DFT results

formula & symmetry & case & experimental value & functional & result \\
\hline
C4Ta3V & Pmmm, no. 47 & - & - & r2SCAN meta-GGA & density 12.45 g/cm³; mean distance to the nearest neighbour 2.181 Å; lattice constant a 3.119 Å; lattice constant b 4.412 Å; lattice constant c 6.222 Å; mean distance from the V site to its 6 nearest neighbours 2.187 Å \\
FeO3Ru & R3m, no. 160 & - & - & DFT (PBE) & density 5.297 g/cm³; mean distance to the nearest neighbour 1.902 Å; lattice constant a 5.467 Å; lattice constant c 7.445 Å; mean distance from the Ru site to its 3 nearest neighbours 1.901 Å \\
V6SnGe & Pm-3 & -3% biaxial strain in the (001) plane & - & DFT (PBE) & density 7.401 g/cm³; mean distance to the nearest neighbour 2.392 Å; shortest distance from V to its first shell of neighbours 2.174 Å; longest distance from V to its first shell of neighbours 3.045 Å; strain normal to the (001) plane 2.798 % \\
I5Mg4P & P-62m, no. 189 & - & - & DFT (PBE) & density 3.534 g/cm³; mean distance to the nearest neighbour 2.687 Å; lattice constant a 8.325 Å; lattice constant c 5.971 Å; mean distance from the I site to its 3 nearest neighbours 2.937 Å \\
Al2HgTe4 & I-4, no. 82 & - & density 5.81 g/cm³ (defect chalcopyrite, structure assignment marked uncertain), a = 6.004, c = 12.11 Å (defect chalcopyrite (uncertain), 298 K) & r2SCAN meta-GGA & density 5.505 g/cm³; mean distance to the nearest neighbour 2.668 Å; lattice constant a 6.230 Å; lattice constant c 11.89 Å; mean distance from the Al site to its 4 nearest neighbours 2.638 Å \\
InGa4Sb5 & I-4m2 & - & - & DFT (PBEsol) & density 5.593 g/cm³; mean distance to the nearest neighbour 2.671 Å; lattice constant a 4.386 Å; lattice constant c 30.95 Å; mean distance from the Sb site to its 4 nearest neighbours 2.685 Å \\
CsCl-type MnPd & - & - & a = 3.15 Å (diffraction) & DFT (PBEsol) & density 9.443 g/cm³; mean distance to the nearest neighbour 2.641 Å; lattice constant a 3.050 Å; mean distance from the Pd site to its 8 nearest neighbours 2.641 Å \\
ordered SnSe0.75Te0.25 & P4mm, no. 99 & - & - & rev-vdW-DF2 & density 6.048 g/cm³; mean distance to the nearest neighbour 2.931 Å; lattice constant a 4.331 Å; lattice constant c 12.28 Å; mean distance from the Sn site to its 6 nearest neighbours 3.068 Å \\
1T-platinum diselenide & - & - & density 9.53 g/cm³, a = 3.72, c = 5.06 Å (CdI2 type (C6)) & PBE+D3(BJ) & density 9.879 g/cm³; mean distance to the nearest neighbour 2.526 Å; lattice constant a 3.773 Å; lattice constant c 4.813 Å; mean distance from the Se site to its 3 nearest neighbours 2.526 Å \\
N4Si2Zr & I-42d, no. 122 & - & - & DFT (PBE) & density 4.498 g/cm³; mean distance to the nearest neighbour 1.803 Å; lattice constant a 7.153 Å; lattice constant c 5.870 Å; mean distance from the Zr site to its 4 nearest neighbours 2.131 Å \\
Al3As4B & Pm, no. 6 & - & - & DFT (PBE) & density 3.865 g/cm³; mean distance to the nearest neighbour 2.295 Å; lattice constant a 6.417 Å; lattice constant b 3.863 Å; lattice constant c 6.784 Å; β of the conventional cell 90.03 ° \\
LiSr & Pm-3m, no. 221 & - & - & DFT (PBEsol) & density 2.128 g/cm³; mean distance to the nearest neighbour 3.633 Å; lattice constant a 4.195 Å; mean distance from the Li site to its 8 nearest neighbours 3.633 Å \\
PbSnSbH & Amm2 & - & - & rev-vdW-DF2 & density 7.991 g/cm³; mean distance to the nearest neighbour 2.717 Å; lattice constant a 3.253 Å; lattice constant b 3.246 Å; lattice constant c 17.66 Å; mean distance from the H site to its 4 nearest neighbours 2.306 Å \\
Cd7S2Se5 & R-3m & - & - & DFT (PBE) & density 6.456 g/cm³; mean distance to the nearest neighbour 2.827 Å; lattice constant a 4.012 Å; lattice constant c 68.97 Å; mean distance from the Cd site to its 6 nearest neighbours 2.840 Å \\
As2Ga4NP & I-4, no. 82 & - & - & r2SCAN meta-GGA & density 5.256 g/cm³; mean distance to the nearest neighbour 2.160 Å; lattice constant a 5.338 Å; lattice constant c 10.50 Å; mean distance from the Ga site to its first shell of neighbours 2.008 Å \\
vacancy-ordered double perovskite Cs2SnCl6 & Fm-3m & +1% biaxial strain in the (001) plane & - & DFT (PBE) & density 3.173 g/cm³; mean distance to the nearest neighbour 2.772 Å; shortest distance from Cs to its first shell of neighbours 3.804 Å; longest distance from Cs to its first shell of neighbours 3.838 Å; strain normal to the (001) plane -0.937 % \\
InAlP2 & P3m1 & - & - & r2SCAN meta-GGA & density 3.682 g/cm³; mean distance to the nearest neighbour 2.415 Å; lattice constant a 4.007 Å; lattice constant c 6.609 Å; mean distance from the P site to its 4 nearest neighbours 2.464 Å \\
AsI2NaSr2 & P-6m2, no. 187 & - & - & DFT (PBEsol) & density 4.200 g/cm³; mean distance to the nearest neighbour 3.170 Å; lattice constant a 4.432 Å; lattice constant c 12.25 Å; mean distance from the Na site to its 6 nearest neighbours 3.266 Å \\
ordered Hf0.5Zr0.5Se2 & I41/a, no. 88 & - & - & DFT (PBEsol) & density 6.968 g/cm³; mean distance to the nearest neighbour 2.610 Å; lattice constant a 6.472 Å; lattice constant c 13.33 Å; shortest distance from Zr to another atom 2.733 Å \\
AlAs2PZn3 & P-6m2, no. 187 & - & - & r2SCAN meta-GGA & density 4.901 g/cm³; mean distance to the nearest neighbour 2.447 Å; lattice constant a 3.892 Å; lattice constant c 10.44 Å; mean distance from the Al site to its 6 nearest neighbours 2.780 Å \\
Au2In6Pb & P-3m1, no. 164 & - & - & DFT (PBEsol) & density 9.228 g/cm³; mean distance to the nearest neighbour 2.881 Å; lattice constant a 4.667 Å; lattice constant c 24.61 Å; mean distance from the Pb site to its 8 nearest neighbours 3.155 Å \\
CaO6PbSnZr & F-43m, no. 216 & - & - & DFT (PBE) & density 6.534 g/cm³; mean distance to the nearest neighbour 2.230 Å; lattice constant a 8.254 Å; mean distance from the Sn site to its 6 nearest neighbours 2.055 Å \\
MoO6S & P4212, no. 90 & - & - & DFT-LDA & density 3.760 g/cm³; mean distance to the nearest neighbour 1.675 Å; lattice constant a 4.684 Å; lattice constant c 9.017 Å; mean distance from the S site to its 5 nearest neighbours 1.688 Å \\
ordered Sn0.125Si0.375Ge0.5 & P-43m, no. 215 & (001) plane strained biaxially by +1% & - & DFT (PBEsol) & density 4.432 g/cm³; mean distance to the nearest neighbour 2.450 Å; shortest distance from Ge to its first shell of neighbours 2.431 Å; longest distance from Ge to its first shell of neighbours 2.581 Å; strain normal to the (001) plane -0.828 % \\